Computed values

monoclinic In3PAsSb (No. 6), neutral P antisite on the As site (P_As) (site 2 of 2), pure-element reservoirs, 24-atom supercell; LDA (remark: doubtful: it includes the strain energy of another functional's geometry); formation enthalpy 0.15 eV
La6Ag5Al, film, in (010) orientation,, ≈8-Å-thick layer, film plane {110} in the underlying cubic frame; r²SCAN; work function 3.02 eV
CaB4O7 (Pmn21), Sb substituting for Ca, 1 in 4; PBEsol+D3; total spin moment per cell 1 Bohr magnetons; highest spin magnetic moment among all atomic sites 0.641 Bohr magnetons
trigonal WMo2S5Te (No. 156), As-for-Te substitution (As_Te), substitution level 1/7; r2SCAN+rVV10; lattice parameter a 3.227 Å; unit-cell parameter c 18.93 Å; mean distance between the dopant and its 3 nearest neighbours 2.549 Å; atomic volume change ΔΩ/Ω0 -0.867 %
orthorhombic Mo3VTe8 (No. 25); r2SCAN+rVV10; mean density of states in a window of roughly ±0.4 eV centred on EF 0.339 states/eV per atom; DOS spin polarization near EF -11.90 %; highest spin magnetic moment among all atomic sites 1.243 Bohr magnetons
hexagonal perovskite Ba5Ta4O15; PBEsol; calculated widest band gap in the vicinity of the Fermi level 3.090 eV; calculated gap between the highest occupied and lowest unoccupied levels 3.090 eV; vs expt.: optical gap = 3.97 eV (hexagonal layered perovskite, powder, 298 K, UV-vis diffuse reflectance)
tetragonal In3Sn (No. 123), Ge-for-Sn substitution (Ge_Sn), substitution level 1/8; r²SCAN; ΔE_sub 0.44 eV
cubic IrSn2 (No. 225), Pd-for-Ir substitution (Pd_Ir), substitution level 1/8; vdW-DF-cx; mean density of states in a window of roughly ±0.4 eV centred on EF 0.415 states/eV per atom
monoclinic ordered Ga0.625Al0.375P (No. 8), Ge-for-P substitution (Ge_P) (site 4 of 8), substitution level 1/16; HSE06 (remark: doubtful: it includes the strain energy of another functional's geometry); ΔE_sub 2.20 eV
monoclinic ordered Cd0.25Zn0.75Te (No. 8); CHGNet 0.3.0+D3(BJ) (machine-learned potential); mean atomic volume 29.8 Å³ per atom
trigonal Sc2CuGa3 (No. 156); PET-OMAD-S (machine-learned potential); wavenumber of the lowest-lying optical phonon at the Brillouin zone centre (negative if imaginary) 120.1 cm^-1
cubic Mn2CoAl (No. 216), Hf-for-Mn substitution (Hf_Mn) (next to 4 Co and 4 Mn), substitution level 1/16; PBEsol (remark: doubtful); ΔE_sub 0.25 eV
tetragonal ordered HfSiTe0.5S0.5 (No. 99); PBEsol; energy relative to the composition-weighted average of HfSiS and HfSiTe in their P4/nmm forms 35.02 meV/atom
FeB-type TiSi (Pnma); r²SCAN; lattice parameter a 6.509 Å; length of lattice vector b 3.630 Å; unit-cell parameter c 4.991 Å; vs expt.: a = 6.55, b = 3.64, c = 4.99 Å (published cell of synthetic TiSi, on the paper's own axes)
orthorhombic Ga3Al2B3P8 (No. 16); MGGAC; CBM effective mass 0.40 mₑ
cinnabar-type mercury(II) selenide (No. 154); HSE06+D3; lattice parameter a 4.386 Å; unit-cell parameter c 9.811 Å